Computed values

- TiRh2Al5 (Cm), -0.8% uniaxial strain along [001]: r²SCAN+D3(BJ) theoretical band-gap energy 0.00 eV
- AsCu3S3Se (No. 8), -1.5% equibiaxial strain in (010): MACE-MPA-0 (machine-learned potential) strain energy per atom 2.772 meV per atom, mean in-plane stress σ_∥ (positive = tensile) -1.531 GPa
- AuPd2V (No. 63): MS-B86bl (remark: not the ground state; doubtful: it includes the strain energy of another functional's geometry) energy difference ΔE with respect to the P4/mmm phase -26.03 meV per atom
- Sc2GeTe (P3m1), P3m1 order with 38% unlike pairs: r²SCAN atomic volume 23.9 Å³ per atom
- O4VW (No. 109), -1.5% [100] uniaxial strain: GGA-PBEsol average DOS within approximately ±0.4 eV of the Fermi level 0.386 states/eV per atom, strain energy per atom 3.002 meV per atom, uniaxial normal stress (compression negative) -5.883 GPa
- CrInO4 (No. 164): HSE theoretical band-gap energy 3.22 eV
- NaNbO6PbSr (No. 216): GGA-PBEsol (remark: doubtful) harmonic average of the effective mass of holes over crystal directions 1.497 m_e
- AlC2Nb2Ti (No. 194), same cell size and shape as TiMo2AlC2: HSE average DOS within approximately ±0.4 eV of the Fermi level 0.208 states/eV per atom, Hill-averaged shear modulus G_H 188.1 GPa, aggregate Young's modulus Y (VRH) 464.7 GPa, C11 550.5 GPa, C12 168.4 GPa, C13 181.2 GPa
- PbVS3 (Cmc21), spins ferromagnetic: HSE (remark: doubtful: it includes the strain energy of another functional's geometry) ΔE_f -0.76 eV/atom
- Al2NP (No. 160), -0.8% equibiaxial strain in (10-10): PET-MAD-S 1.6+D3(BJ) (machine-learned potential) strain energy per atom 1.539 meV per atom, mean in-plane stress σ_∥ (positive = tensile) -2.176 GPa
- Nb3Ta2Mo2 (R-3m): PET-OMAD-S (machine-learned potential) atomic volume 16.9 Å³ per atom
- ordered Ta0.5Nb0.5Mo6 (No. 148), +1.5% biaxial strain in (0001), no Poisson relaxation: r²SCAN (remark: doubtful) strain energy per atom 12.69 meV per atom
- Ag2GeNiSe4 (No. 82), AFM, alternating (001) planes: HISS (remark: doubtful) theoretical band-gap energy 1.62 eV
- Ir2Sn (Pnma): GGA-PBEsol bulk elastic modulus 242 GPa
- ScPtAuCu (Pmmm): HSE (remark: doubtful: it includes the strain energy of another functional's geometry) ΔE_f -0.67 eV/atom
- I6In2LaNa (No. 146), uniaxial strain ∥ [0001]: -4.5%, transverse dimensions constant: SCAN harmonic average of the effective mass of holes over crystal directions 1.553 m_e
- AsW (No. 62): CHGNet 0.3.0 (machine-learned potential) atomic volume 16.7 Å³ per atom
- HgPb4Te5 (No. 12): GFN1-xTB (tight binding) (remark: without LO-TO splitting) top zone-centre optical mode 156 cm-1
- C4H16Cl4FeN2 (No. 14), at a pressure of 0.5 GPa: r²SCAN+rVV10 max. atomic spin moment m_s 3.475 μ_B
- Cu2Ir3Ni (No. 99): PET-OMat-S (machine-learned potential) ΔE_f 0.07 eV/atom
- BIr6Ti2 (No. 225): PBEsol+DMFT maximum long-time d-shell magnetic moment in the paramagnetic phase 0.000 μ_B, maximum equal-time d-shell moment 1.555 μ_B, quasiparticle mass enhancement 1.021
- BiMn2Na3O6 (No. 12): r²SCAN+rVV10 total magnetic moment per atom 0.00 Bohr magnetons per atom
- Ir3Mo2Zn (No. 123): GGA-PBEsol atomic volume 14.2 Å³ per atom
- Ba2Fe2O5 (No. 123), 90° magnetic spiral: GGA-PBEsol max. atomic spin moment m_s 3.165 μ_B; vs lab value: BaFeO2.5 (monoclinic vacancy-ordered perovskite, P21/c): ordered moment = 4.2 μB (for Fe, 300 K, neutron powder diffraction)